BaIn2O4 (P21/c); vdW-DF3-opt2; mean atomic volume 14.9 A^3/atom; vs experiment: volume 14.68 Å³/atom (diffraction)
zircon-type ytterbium(III) phosphate; rVV10; mean atomic volume 12.1 A^3/atom; vs experiment: volume 11.52 Å³/atom (diffraction)
inverse spinel cobalt gallate (Imma); vdW-DF-cx; mean atomic volume 10.2 A^3/atom
MgS (F-43m); LAK; mean atomic volume 22.7 A^3/atom; vs experiment: MgS (Fm-3m): volume 17.61 Å³/atom (diffraction)
CsLu7S11 (Cmce); r2SCAN+D3; mean atomic volume 24.8 A^3/atom; vs experiment: volume 25.13 Å³/atom (293 K, diffraction)
hcp Re (P63/mmc); HSEsol; mean atomic volume 14.3 A^3/atom; vs experiment: volume 14.71 Å³/atom (diffraction)
NaP2S6Yb (P-1); revPBE+D3; mean atomic volume 20.8 A^3/atom
Ba2NbO6Tb (I4/m); hybrid DFT (HSE06); mean atomic volume 15.1 A^3/atom; vs experiment: volume 15.19 Å³/atom (diffraction)
GaNi2V (Fm-3m); DFT (r2SCAN); mean atomic volume 11.8 A^3/atom; vs experiment: volume 12.23 Å³/atom (diffraction)
thulium(III) phosphate (TmPO4) (I41/amd); revPBE; mean atomic volume 12.1 A^3/atom; vs experiment: volume 11.62 Å³/atom (diffraction)
L12 Pt3Y (Pm-3m); rVV10; mean atomic volume 18.1 A^3/atom; vs experiment: volume 16.84 Å³/atom (diffraction)
GaTi2 (P63/mmc); optB88-vdW; mean atomic volume 16.0 A^3/atom; vs experiment: volume 16.15 Å³/atom (diffraction)
half-Heusler BiLuPt; r2SCAN+D4; mean atomic volume 24.0 A^3/atom
L12 FePt3 (Pm-3m); r2SCAN+D3; mean atomic volume 14.5 A^3/atom; vs experiment: volume 14.42 Å³/atom (diffraction)
spinel cobalt(II) chromite (Fd-3m); PBE+D3 (remark: D3 may have made this false); mean atomic volume 10.2 A^3/atom; vs experiment: volume 10.34 Å³/atom (diffraction)
RbBiGeS4 (P21/c); BLYP (remark: it relaxed far from the starting structure); mean atomic volume 34.6 A^3/atom; vs experiment: volume 27.41 Å³/atom (153 K, diffraction)